Formula  Symmetry  experiment  Theory  Result
Ni7SbAs2  I4/mmm  -  r²SCAN  electronic density of states N(EF) with SO coupling 0.66 per eV per atom
RaPtCl5 (radium platinum chloride)  C2/c, no. 15  -  r²SCAN+rVV10  electron effective mass 0.12 m_e
NiInZrTe3  P21/m  -  r²SCAN+rVV10  bare Drude plasma energy 2.02 eV; lowest of the three principal unscreened plasma energies 1.30 eV; lowest plasmon energy ħω_pl 15.71 eV; solar absorptivity of the opaque material 56 %; visible light transmittance of a 10 nm film 31 %; energy width ΔE of the hyperbolic window 0.00 eV
Hf2ZrGe (hafnium zirconium germanide)  Cmcm, no. 63  -  r²SCAN  K0 125 GPa
EuN2O2Si2  P1, no. 1  -  r²SCAN  Eu 5d orbital occupancy per atom 0.8; centroid of the occupied Eu 5d PDOS (E_VBM = 0) -6.39 eV; Eu 4f orbital occupancy per atom 6.9; centroid of the occupied Eu 4f PDOS (E_VBM = 0) -0.13 eV; Si 3p orbital occupancy per atom 1.0; centroid of the occupied Si 3p PDOS (E_VBM = 0) -8.28 eV
FO2Sb  Pnna, no. 52  -  r²SCAN  shortest Sb–O bond length 1.94 Å; shortest Sb–F bond length 2.09 Å
TaNbSe (tantalum niobium selenide)  P4/nmm, no. 129  -  HSE06  calculated E_gap 0.00 eV
Sr2MgRuO6 (strontium magnesium ruthenium oxide)  C2/m, no. 12  -  HSE06  calculated E_gap 0.44 eV
KF  Fm-3m  band gap = 10.9 eV (rocksalt, 80 K, direct, Γ15(3/2)-Γ1 interband threshold, optical absorption)  GW (G0W0 from r²SCAN)  calculated smallest direct gap 10.66 eV; Z_VBM 0.80; renormalisation factor Z at the conduction-band minimum 0.90
CsO6Po2  Fd-3m, no. 227  -  HSE06  calculated band gap in the presence of spin-orbit coupling 0.00 eV
C13H15NO5  P-1, no. 2  -  r²SCAN+rVV10  C 2p orbital occupancy per atom 2.7; centroid of the occupied C 2p PDOS (E_VBM = 0) -5.44 eV; H 1s orbital occupancy per atom 0.6; centroid of the occupied H 1s PDOS (E_VBM = 0) -5.86 eV; O 2p orbital occupancy per atom 4.5; centroid of the occupied O 2p PDOS (E_VBM = 0) -3.88 eV
Sr-Ti-Pt-Ga compound Sr2TiPt4Ga3  P-4m2, no. 115  -  r²SCAN  logarithmic volume derivative of the magnetic moment 1.21; bulk modulus B 106 GPa
W2AlB2 (tungsten aluminum boride)  P4/mbm, no. 127  -  r²SCAN  W 5d orbital occupancy per atom 5.1; tungsten 5d band centre (filled states only, Fermi level at zero) -3.22 eV; Al 3p orbital occupancy per atom 1.9; aluminum 3p band centre (filled states only, Fermi level at zero) -5.28 eV; B 2p orbital occupancy per atom 2.6; boron 2p band centre (filled states only, Fermi level at zero) -4.91 eV
CsTmP4O12·6H2O  C2/c  volume = 11.15 Å³/atom (diffraction)  r²SCAN  V/N 11.0 A^3/atom
Rh2In2Sn  P4/mbm  -  r²SCAN  electronic density of states N(EF) with SO coupling 0.41 per eV per atom
CsK2O8P2Sc  P-3m1, no. 164  -  r²SCAN  Vzz(Cs) -0.27 ×10²¹ V/m²; Cs quadrupolar asymmetry parameter ηQ 0.00; magnitude of the Cs quadrupole coupling constant 0.022 MHz; highest zero-field quadrupole resonance frequency of the Cs nuclei 0.005 MHz; Vzz(K) 0.31 ×10²¹ V/m²; K quadrupolar asymmetry parameter ηQ 0.00
Fr3Mn2Br8 (francium manganese bromide)  R-3m, no. 166  -  r²SCAN+U+rVV10  Mn atomic magnetic moment μ(Mn) 4.24 μB
AuInAs2 (gold indium arsenide)  P2/m, no. 10  -  r²SCAN  spectral reflectance R(λ) at 450 nm 62 %; spectral reflectance R(λ) at 550 nm 66 %; spectral reflectance R(λ) at 633 nm 64 %; spectral reflectance R(λ) at 650 nm 63 %
Sc-Pt compound Sc6Pt5  Immm, no. 71  -  r²SCAN  K0 125 GPa
STeZn2  P-4m2, no. 115  -  r²SCAN  elastic modulus c11 110 GPa; elastic modulus c12 26.6 GPa; elastic modulus c13 48.3 GPa; elastic modulus c33 84.3 GPa; elastic modulus c44 38.3 GPa; elastic modulus c66 18.8 GPa
Br5Ca4P  C2/m, no. 12  -  r²SCAN+rVV10  energy above the hull (EAH) 3 meV/atom; cohesion energy 4.11 eV/atom; ρ 3.28 g/cm³
lanthanum phosphate (LaPO4)  P21/c, no. 14  -  r²SCAN  avg. Bader vol. (La) 17.6 Å^3; avg. Bader vol. (P) 2.8 Å^3; avg. Bader vol. (O) 14.2 Å^3
RaSrTe2  R-3m  -  r²SCAN+rVV10  Vzz(Ra) -4.64 ×10²¹ V/m²; Ra quadrupolar asymmetry parameter ηQ 0.00; Vzz(Sr) 0.75 ×10²¹ V/m²; Sr quadrupolar asymmetry parameter ηQ 0.00; magnitude of the Sr quadrupole coupling constant 5.56 MHz; highest zero-field quadrupole resonance frequency of the Sr nuclei 0.927 MHz
Nb3Cr3C (niobium chromium carbide)  Fd-3m, no. 227  -  r²SCAN  solar absorptivity of the opaque material 38 %; visible light transmittance of a 10 nm film 13 %; avg. Im ε_inter for λ from 800 to 2500 nm 65